Computed values

We ran SevenNet-l3i5 (machine-learned potential) on rhombohedral Cu1 Ga1 Ge2 O6 (R3) (remark: without LO-TO splitting) and found that its highest optical phonon frequency at Γ is 607 cm⁻¹.

We ran r²SCAN on CaPd3B (P4mm) (remark: without LO-TO splitting) and found that its highest optical phonon frequency at Γ is 524 cm⁻¹.

When Ru3Pt (Pm-3m) is calculated with MACE-MPA-0 (machine-learned potential) (remark: without LO-TO splitting), the highest optical phonon frequency at Γ is 152 cm⁻¹.

When cubic Al2 Cu1 Ni1 (Fm-3m) is calculated with GGA-PBEsol (remark: without LO-TO splitting), the highest optical phonon frequency at Γ is 318 cm⁻¹.

We ran r²SCAN on WHfVO6 (P312) (remark: not the ground state; without LO-TO splitting) and found that its highest optical phonon frequency at Γ is 761 cm⁻¹.

When YZnPO (R-3m) is calculated with PET-MAD-S 1.6+D3(BJ) (machine-learned potential) (remark: without LO-TO splitting), the highest optical phonon frequency at Γ is 465 cm⁻¹.

We ran r2SCAN+D3(BJ)-ATM on Mg2Sn2GeO8 (C2) (remark: without LO-TO splitting) and found that its highest optical phonon frequency at Γ is 709 cm⁻¹.

When trigonal Al3 As4 In3 Sb2 (P3m1) (at 1 GPa) is calculated with PET-OMAD-S+D3(BJ) (machine-learned potential) (remark: without LO-TO splitting), the highest optical phonon frequency at Γ is 372 cm⁻¹.

When black elemental phosphorus ([100], [001] shear strain component = +4.5%) is calculated with optPBE-vdW (remark: without LO-TO splitting), the highest optical phonon frequency at Γ is 454 cm⁻¹. Measurements on unstrained P (orthorhombic A17 black phosphorus, Cmce) find a highest zone-centre phonon of 467 cm⁻¹ (Raman).

We ran GGA-PBEsol on alpha-tellurium(IV) oxide ((110) plane strained biaxially by -3%) (remark: without LO-TO splitting) and found that its highest optical phonon frequency at Γ is 721 cm⁻¹. In the lab, unstrained TeO2 (P43212) shows a highest zone-centre phonon of 786 cm⁻¹ (single crystal, 85 K, Raman scattering).

When Ni2SiO4 (Fd-3m) (+3% biaxial strain in the (111) plane) is calculated with GGA-PBEsol (remark: without LO-TO splitting), the highest optical phonon frequency at Γ is 786 cm⁻¹. Experiment gives unstrained Ni2SiO4 (spinel, Fd-3m) a highest zone-centre phonon of 849 cm⁻¹ (Raman).

We ran rVV10 on rhombohedral Au1 S1 Te1 Y1 (R-3m) (fixed LaAuSTe cell) (remark: without LO-TO splitting) and found that its highest optical phonon frequency at Γ is 264 cm⁻¹.